Calculated properties

With DFT (r2SCAN), we obtain for Zn8Ca (I4/mmm) a field gradient Vzz (Ca) of -1.11 ×10²¹ V/m², a field gradient's asymmetry (Ca) of 0.00, a quadrupole coupling size (Ca) of 1.09 MHz and a highest NQR line (Ca) of 0.234 MHz. Experiment gives SrCO3 (Pnma) a field gradient asymmetry of 0.16 (for Sr, by nuclear magnetic resonance, on a powder) and a quadrupole coupling of 8.4 MHz (for Sr, for ⁸⁷Sr, by nuclear magnetic resonance, on a powder). Calculations on SrCO3 (P2_1/m) with DFT (r2SCAN) yield a field gradient Vzz (Sr) of -3.05 ×10²¹ V/m², a field gradient's asymmetry (Sr) of 0.86, a quadrupole coupling size (Sr) of 22.5 MHz, a highest NQR line (Sr) of 3.51 MHz, a field gradient Vzz (C) of 3.06 ×10²¹ V/m² and a field gradient's asymmetry (C) of 0.01. With r2SCAN+rVV10, we obtain for CuLaCsCl5 (C2/c) a field gradient Vzz (Cs) of 8.65 ×10²¹ V/m², a field gradient's asymmetry (Cs) of 0.07, a quadrupole coupling size (Cs) of 0.717 MHz, a highest NQR line (Cs) of 0.154 MHz, a field gradient Vzz (La) of -5.55 ×10²¹ V/m² and a field gradient's asymmetry (La) of 0.50. Calculations on In2Au3Si (Cmcm) with DFT (r2SCAN) yield a field gradient Vzz (In) of -3.85 ×10²¹ V/m², a field gradient's asymmetry (In) of 0.83, a quadrupole coupling size (In) of 71.9 MHz, a highest NQR line (In) of 11.3 MHz, a field gradient Vzz (Si) of -1.40 ×10²¹ V/m² and a field gradient's asymmetry (Si) of 0.86.